Computed values

r2SCAN+rVV10 predicts that a neutral Ni vacancy (site 4 of 5) in FeNi14Si (P4/mmm) (32-atom cell) has a near-Fermi-level density of states (DOS, window half-width ≈ 0.4 eV) of 0.924 states/eV per atom, an electron spin polarization in an energy window around EF of -62.16 %, a total magnetic moment per cell of 22.84 Bohr magnetons and a max. atomic spin moment ms of 3.175 Bohr magnetons.
HSE06+D3(BJ) gives W3Se2S3Te (#8) (remark: doubtful: it includes the strain energy of another functional's geometry) a mixing energy relative to W3Se5Te and W3S5Te in the Cm structure of -4.545 meV per atom.
DFT-PBEsol gives an arsenic substitutional on silicon (As_Si) (site 5 of 8) in GeSi4C2 (#8) (substitution level 1/24) a near-Fermi-level density of states (DOS, window half-width ≈ 0.4 eV) of 0.215 states/eV per atom.
DFT-r2SCAN predicts that a neutral vacancy on the rubidium sublattice (V_Rb) in CdMgRb2F6 (#225) (30-atom host supercell, chemical potentials taken from the elemental phases) has an energy of formation of 7.2 eV.
DFT-PBEsol gives Se substituting for Te in Y2BiTe (R-3m) (1 in 7) a substitution energy E_sub of -0.7 eV.
SCAN+rVV10 gives Pd3Te2Se2 (#8) a near-Fermi-level density of states (DOS, window half-width ≈ 0.4 eV) of 0.403 states/eV per atom.
SevenNet-0 (machine-learned potential) predicts that Ge5Si7 (Pmm2) has a formation energy of 0.0 eV/atom.
rev-vdW-DF2 predicts that the (010) surface of PtSeTe (#11) (d_slab = 9.8 Å) (remark: doubtful) has a near-Fermi-level density of states (DOS, window half-width ≈ 0.2 eV) of 0.407 states/eV per atom.
DFT-HSE06 predicts that the (001) surface of Ag2Ca3F8 (#10) (d_slab = 9.6 Å) has a surface energy per unit area of 0.3 J m⁻².
DFT-r2SCAN gives a gallium substitutional on boron (Ga_B) in chalcopyrite CuBS2 (substitution level 1/10) a computed maximum bandgap in the neighbourhood of the Fermi energy of 2.032 eV and a computed highest occupied to lowest unoccupied eigenvalue gap of 2.032 eV. Measurements on CuBS2 (I-42d) find an optical gap of 3.61 eV (at an unstated temperature, by diffuse reflectance, on a powder).
r2SCAN+D3(BJ)-ATM gives Hf substituting for Sc in YScO3 (Pnma) (1 in 8) a computed maximum bandgap in the neighbourhood of the Fermi energy of 5.085 eV and a computed highest occupied to lowest unoccupied eigenvalue gap of 0.000 eV. In the lab, YScO3 (phase not stated) shows a band gap of 5.8 eV (film, co-sputtered on Ge).
HSE12s predicts that PdGeSe4 (#10) has a near-Fermi-level density of states (DOS, window half-width ≈ 0.2 eV) of 0.131 states/eV per atom.
r2SCAN+D3(BJ)-ATM predicts that a neutral vanadium antisite on the copper site (2-fold site) in vesignieite (BaH2Cu3V2O10) (#12) (36-atom host supercell, chemical potentials taken from the elemental phases) (remark: not the ground state) has an energy of formation of -4.2 eV.
r2SCAN+D3(BJ) predicts that a zinc substitutional on germanium (Zn_Ge) in AgMgBaGe2 (#119) (substitution level 1/18) has a substitution energy E_sub of 0.7 eV.
r2SCAN+SOC gives Bi substituting for Te in Ag3VTe4 (P-43m) (1 in 16) (remark: doubtful: it includes the strain energy of another functional's geometry) a substitution energy E_sub of 1.5 eV.
optB88-vdW gives a neutral rhodium antisite on the hafnium site (Rh_Hf) in RhV3Hf2 (#166) (24-atom host supercell, chemical potentials taken from the elemental phases) (remark: doubtful: it includes the strain energy of another functional's geometry) an energy of formation of 0.6 eV.
DFT-PBEsol predicts that a silicon substitutional on arsenic (Si_As) (site 2 of 2) in In4As3Sb (#121) (substitution level 1/12) has a substitution energy E_sub of 1.3 eV.
LDA+SOC predicts that Nb5Se2 (#139) has a near-Fermi-level density of states (DOS, window half-width ≈ 0.4 eV) of 0.744 states/eV per atom.
DFT-r2SCAN predicts that a 2D slab of CdV2Cl6 (#12) (N = 2 layers) (remark: not the ground state) has an ionisation energy of 5.4 eV.
PET-MAD-S 1.6+D3(BJ) (machine-learned potential) predicts that BrI (Cmcm) has a G_VRH of 5.81 GPa, a Young's modulus E in the Hill approximation of 14.73 GPa and a polycrystalline Poisson's ratio ν (Hill average) of 0.269.
DFT-HSE06 gives Zn substituting for Al in LaNiAl (P21/c) (1 in 8) a substitution energy E_sub of 0.7 eV.
DFT-HSE06 gives a neutral vacancy on the arsenic sublattice (V_As) (next to 1 As, 2 Au and 1 Ni) in Au3NiAs8 (#148) (24-atom host supercell, chemical potentials taken from the elemental phases) (remark: doubtful: it includes the strain energy of another functional's geometry) an energy of formation of 1.3 eV.
r2SCAN+D3(BJ)-ATM gives the (001) surface of RuCs4O4 (#87) (d_slab = 8.8 Å) (remark: not the ground state) a surface energy per unit area of 0.3 J m⁻².
DFT-PBEsol predicts that AuPd2 (#15) has a near-Fermi-level density of states (DOS, window half-width ≈ 0.2 eV) of 1.733 states/eV per atom.
DFT (LDA) gives a 2D slab of In2SiS3 (#2) (N = 3 layers) (remark: doubtful: the k-points may have missed a band edge, or a crossing of bands) a conduction-band effective mass of 0.65 m_0.
DFT (LDA) predicts that Ag4YMg6 (#187) has a near-Fermi-level density of states (DOS, window half-width ≈ 0.4 eV) of 0.438 states/eV per atom.
AM05 predicts that a phosphorus substitutional on oxygen (P_O) in tetragonal zircon bismuth vanadium tetraoxide (#141) (substitution level 1/24) (remark: doubtful: it includes the strain energy of another functional's geometry) has a substitution energy E_sub of 6.3 eV.
DFT (LDA) gives a copper substitutional on magnesium (Cu_Mg) in GaMg2PN4 (#31) (with 25% copper) a total magnetic moment per cell of 1 Bohr magnetons and a max. atomic spin moment ms of 0.425 Bohr magnetons.
r2SCAN+D3(BJ) gives a gallium substitutional on antimony (Ga_Sb) (3-fold site) in Sb2AsS2 (#12) (substitution level 1/12) a computed maximum bandgap in the neighbourhood of the Fermi energy of 0.743 eV and a computed highest occupied to lowest unoccupied eigenvalue gap of 0.743 eV.
DFT-r2SCAN predicts that the (001) surface of PbCa4Te5 (#139) (d_slab = 15.8 Å) has an EA of 2.9 eV.
r2SCAN+D3(BJ) predicts that the (001) surface of Sr2OPo (#129) (d_slab = 9.5 Å) has a computed minimum direct energy gap of 2.585 eV.
DFT-r2SCAN gives the (110) surface of Ni3RuY4 (#123) (d_slab = 11.8 Å) a computed band gap Eg of 0.0 eV.